In the lab, AlAs (F-43m) shows a volume of 22.67 Å³/atom (diffraction). NiAs-type AlAs in P63/mmc was studied in GFN1-xTB (tight binding) (remark: doubtful: it relaxed to a cell whose proportions differ from the given one's by over 8%), where its volume equals 16.7 Å³/atom.
CoFe8PdPt6 in P-1 (pressure: 15 GPa) was studied in r2SCAN, where its volume equals 12.8 Å³/atom.
Within RPA@r²SCAN, CrGa in P4/nmm is found to have an energy of formation of -0.02 eV/atom.
Within r2SCAN, L12 Ni3Sn in Pm-3m (+2.4% uniaxial strain along [001]) is found to have a density of 9.655 g/cm³, a mean distance to the nearest neighbour of 2.590 Å, a shortest distance from Sn to its first shell of neighbours of 2.590 Å, a longest distance from Sn to its first shell of neighbours of 2.632 Å and a mean transverse strain of -0.793 %.
Ga2InB2As5 in Imm2 was studied in MACE-MPA-0 (machine-learned potential), where its shear modulus (Hill average) equals 29.49 GPa, its Young's modulus (Hill average) equals 76.25 GPa, its Poisson's ratio (Hill average) equals 0.293, its Vickers hardness (empirical estimate) equals 4.453 GPa, its longitudinal speed of sound in a polycrystal equals 4.356 km/s and its transverse speed of sound in a polycrystal equals 2.358 km/s.
Within PBEsol, BiCaO6RaSc in F-43m (remark: doubtful) is found to have a mean electron mass of 0.52 m_e.
Within r2SCAN, Cu6SnMoS8 in F-43m (at 6 GPa) is found to have a mean electron mass of 2.42 m_e.
AgCo3Ni4 in P4/mmm was studied in MACE-MPA-0 (machine-learned potential), where its lowest optical phonon at the zone centre (negative if imaginary) equals 69.41 cm⁻¹.
Within SevenNet-0 (machine-learned potential), In5N3As2 in C2 is found to have an energy of formation of 0.10 eV/atom.
Within EAM (force field), Ta7Co in Pm-3 (+0.75% biaxial strain in the (001) plane) is found to have a volume of 17.9 Å³/atom.
Within MS-B86bl, Al5Ni6Pb in Cmmm (remark: doubtful: it includes the strain energy of another functional's geometry) is found to have an energy of formation of -0.46 eV/atom.
Within HSE06, Ga4Al3InAs6P2 in Cm is found to have a calculated smallest direct gap of 1.791 eV.